DFT results

lanthanum dititanate (space group No. 36) | PBE | average electron effective mass 1.50 m_0
Ti2MgP2O10 (space group No. 14) | PET-OMat-S+D3(BJ) (machine-learned potential) | V/N 12 Å³ per atom
bct indium | PBE+D3 | V/N 27 Å³ per atom [experimental value: volume 26.02 Å³/atom (diffraction)]
tetragonal yttrium dicarbide (space group No. 139), under biaxial strain of +3% in the (100) plane | PBE | V/N 15 Å³ per atom [experimental value: unstrained YC2 (I4/mmm): volume 13.95 Å³/atom (diffraction)]